## NaCl-type CdSe
PBE results
remark: doubtful: it includes the strain energy of another functional's geometry
total energy per atom referenced to the wurtzite (B4) structure: 147.5 meV per atom

## Ti2RuMo [P4/mmm]
PBE+SOC results
theoretical E_gap: 0.00 eV

## α-CaF2, -3% biaxial strain in the (001) plane
PBEsol results
calculated density: 3.389 g/cm^3
mean nearest-neighbour (NN) spacing: 2.317 Å
shortest bond length from F to its first coordination sphere: 2.317 Å
maximum distance from F to its first-shell neighbors: 2.317 Å
perpendicular strain ε⊥ along the (001) normal: 1.849 %
experiment: unstrained CaF2 (Fm-3m): density = 3.18 g/cm³ (natural)

## beta′-AuZn, at 10 GPa
PBEsol results
electron-phonon interaction constant lambda: 0.453
300 K electron mean free path: 14.47 nm

## CdHg3Te4 [P-43m]
PET-OMAD-S (machine-learned potential) results
K0: 38 GPa

## tetragonal HfCd3 [#139]
PBEsol results
theoretical E_gap: 0.00 eV

## Heusler ScCu2Al
LDA results
volume per atom: 13.9 Å^3/atom

## rhombohedral CsYTe2 [#166]
PBE0@PBE results
theoretical E_gap: 2.60 eV

## w-BN
PBE results
reciprocal of the direction-averaged inverse hole effective mass: 0.698 m0

## B1 ScSb
PBE results
volume per atom: 25.4 Å^3/atom
experiment: volume = 25.14 Å³/atom (diffraction)

## rutile-type OsO2
PBEsol results
lattice parameter along the a axis: 4.455 Å
length of lattice vector c: 3.181 Å
calculated density: 11.69 g/cm^3
mean nearest-neighbour (NN) spacing: 1.945 Å
shortest bond length from Os to its first coordination sphere: 1.945 Å
maximum distance from Os to its first-shell neighbors: 1.995 Å
experiment: a = 4.519, c = 3.196 Å (rutile type), density = 11.4 g/cm³ (tetragonal, 298 K)

## rhombohedral NaN3
WC results
remark: without LO-TO splitting
top zone-centre optical mode: 2190 cm⁻¹